Relaxed structures from a DFT study of S on F's site in MgF2 (P42/mnm)

They can include metastable forms and reference structures, such as a clean host or a free molecule. Learned potentials proposed many of the starting structures, and made any amorphous part.

A periodic cell (F51Mg26S, charge +1), relaxed in r2SCAN with forces of up to 0.16 eV/Å left:
78
Lattice="9.2388 0 -3.0447 0 4.6194 -9.1341 4.6194 9.2388 0" pbc="T T T"
F 10.01 7.938 -11.013
Mg 6.868 6.942 -10.671
F 8.384 10.077 -10.663
Mg 11.505 11.47 -10.661
F 10.148 12.903 -10.703
F 8.098 5.402 -10.597
F 3.429 8.042 -9.393
Mg 4.718 4.524 -9.169
Mg 4.704 9.449 -9.242
F 10.646 10.517 -9.16
F 12.448 12.356 -9.158
Mg 9.205 4.587 -9.126
F 5.926 6.082 -9.132
F 7.812 7.833 -9.135
F 6.118 10.683 -9.12
F 7.895 12.449 -9.144
Mg 9.162 9.244 -9.049
F 10.501 5.961 -8.858
S 1.367 6.418 -8.557
Mg 3.523 7.2 -7.693
F 5.585 3.636 -7.627
F 3.889 5.388 -7.611
F 8.205 5.435 -7.62
Mg 6.943 6.892 -7.619
Mg 11.517 6.917 -7.598
F 5.318 8.191 -7.608
F 10.111 8.341 -7.595
F 3.723 10.103 -7.63
F 8.31 10.177 -7.58
Mg 11.565 11.497 -7.599
Mg 6.967 11.622 -7.597
F 5.476 12.913 -7.636
F 12.976 10.173 -7.542
F 3.238 3.228 -6.072
F 7.82 3.187 -6.065
Mg 4.698 4.53 -6.057
Mg 9.201 4.603 -6.15
F 5.975 6.05 -6.104
F 10.597 6.003 -6.083
F 7.778 7.877 -6.134
Mg 9.219 9.238 -6.068
F 10.613 10.621 -6.086
F 6.044 10.651 -6.129
F 3.231 7.942 -5.998
Mg 4.638 9.358 -6.005
F 8.267 5.564 -4.654
Mg 2.301 2.315 -4.576
Mg 6.899 2.273 -4.574
F 0.846 3.623 -4.57
F 10.129 3.758 -4.632
F 3.76 5.57 -4.613
Mg 11.477 6.902 -4.597
Mg 6.903 6.973 -4.589
F 10.107 8.314 -4.553
F 8.298 10.146 -4.562
F 5.569 3.713 -4.541
F 5.541 8.38 -4.545
F 12.883 10.095 -4.528
Mg 9.115 4.655 -3.184
F 7.799 3.198 -3.074
F 3.257 3.272 -3.121
Mg 4.643 4.681 -3.086
F 12.387 7.713 -3.051
F 1.422 1.409 -3.019
F 5.954 1.416 -3.04
F 10.609 5.918 -3.045
F 6.049 6.072 -3.042
F 7.844 7.843 -3.047
F 3.198 7.854 -3.035
Mg 13.634 9.137 -2.99
Mg 4.627 9.236 -2.985
Mg 9.204 9.255 -3.044
Mg 2.365 2.438 -1.619
F 5.616 3.833 -1.561
F 3.753 5.639 -1.602
F 3.68 0.91 -1.466
Mg 6.97 6.963 -1.53
F 5.546 8.384 -1.419

A periodic cell (F51Mg26S, charge +3), relaxed in r2SCAN with forces of up to 0.12 eV/Å left:
78
Lattice="9.2388 0 -3.0447 0 4.6194 -9.1341 4.6194 9.2388 0" pbc="T T T"
F 10.147 12.958 -10.759
F 8.323 5.48 -10.702
Mg 6.873 6.849 -10.698
F 8.169 10.143 -10.745
Mg 11.47 11.583 -10.733
F 10.066 8.503 -10.552
Mg 4.629 4.545 -9.276
Mg 11.534 9.002 -9.282
Mg 9.193 4.535 -9.187
F 5.94 5.968 -9.163
F 3.174 7.589 -9.219
F 7.782 7.729 -9.163
Mg 4.636 9.213 -9.155
Mg 8.818 9.3 -9.179
F 10.524 10.641 -9.172
F 7.867 12.415 -9.181
F 12.419 12.383 -9.208
F 5.964 10.662 -9.143
F 10.296 8.346 -7.871
S 2.261 6.678 -7.805
F 12.795 10.03 -7.825
F 0.93 3.769 -7.699
F 5.482 3.769 -7.661
F 8.324 5.449 -7.677
F 3.514 5.566 -7.72
F 5.55 8.289 -7.682
Mg 6.928 11.6 -7.666
Mg 6.918 6.816 -7.646
F 8.267 10.127 -7.577
Mg 11.519 11.625 -7.612
F 3.512 9.873 -7.506
F 3.252 3.256 -6.184
F 1.521 5.951 -6.24
F 7.852 7.794 -6.176
F 10.647 10.609 -6.16
F 5.996 10.729 -6.172
F 7.868 3.151 -6.125
Mg 9.243 4.546 -6.128
F 5.961 6.03 -6.109
F 10.606 5.968 -6.117
Mg 9.253 9.203 -6.117
Mg 4.719 4.528 -6.015
Mg 5.001 9.133 -6.045
F 3.59 7.748 -5.703
Mg 2.348 2.34 -4.67
Mg 6.944 2.255 -4.577
F 0.954 3.744 -4.647
F 3.715 5.373 -4.566
F 8.306 5.458 -4.645
Mg 11.491 6.833 -4.58
Mg 6.976 6.885 -4.584
F 10.153 8.286 -4.628
F 8.298 10.125 -4.648
F 12.979 10.137 -4.558
F 10.151 3.622 -4.533
F 5.617 3.672 -4.546
Mg 2.421 6.757 -4.47
F 5.727 8.41 -4.456
F 1.303 1.473 -3.174
F 3.283 3.181 -3.153
F 5.99 1.348 -3.087
Mg 9.141 4.62 -3.098
F 5.948 6.058 -3.07
F 12.466 7.671 -3.079
F 7.887 7.774 -3.074
Mg 13.698 9.103 -3.071
Mg 4.593 9.235 -3.07
Mg 9.194 9.218 -3.139
F 7.86 3.144 -3.029
Mg 4.676 4.572 -3.034
F 10.586 5.959 -3.037
F 3.243 7.779 -2.994
Mg 2.328 2.318 -1.767
F 3.586 0.839 -1.568
Mg 6.86 6.985 -1.583
F 5.512 3.656 -1.504
F 3.633 5.392 -1.506
F 5.59 8.478 -1.487
